{"formula": "monoclinic Co4PdPt", "sg": "Cm", "case": "in the Co4PdNi lattice", "xc": "DFT-PBEsol", "magnetization M [Bohr magnetons per atom]": 1.2}
{"formula": "orthorhombic Fe3Ir3Co8", "sg": "Cmmm", "case": "uniaxially strained by -1.5% along [010]", "xc": "DFT-r2SCAN", "magnetization M [Bohr magnetons per atom]": 1.8}
{"formula": "tetragonal MnAg5Al", "sg": "P4/mmm", "xc": "LDA (VWN)", "magnetization M [Bohr magnetons per atom]": 0.0}
{"formula": "Y2Ru2O7 pyrochlore", "case": "-2% isotropic strain within the (001) plane", "xc": "optPBE-vdW", "magnetization M [Bohr magnetons per atom]": 0.1}
{"formula": "tetragonal Co4Pt3", "sg": "I4/mmm", "xc": "r²SCAN+SOC", "magnetization M [Bohr magnetons per atom]": 1.2}
{"formula": "BaVH6", "sg": "R-3", "xc": "DFT-HSE06", "magnetization M [Bohr magnetons per atom]": 0.1}
{"formula": "hexagonal MnCo3", "sg": "P6_3/mmc", "case": "-1% isotropic strain within the (0001) plane", "experiment": "unstrained Co0.75Mn0.25 (alloy, Fm-3m): saturation moment per atom = 0.5 μB (magnetisation)", "xc": "DFT-PBEsol", "remark": "doubtful", "magnetization M [Bohr magnetons per atom]": 0.5}
{"formula": "monoclinic CoAu5", "sg": "C2/m", "xc": "DFT (LDA)", "magnetization M [Bohr magnetons per atom]": 0.3}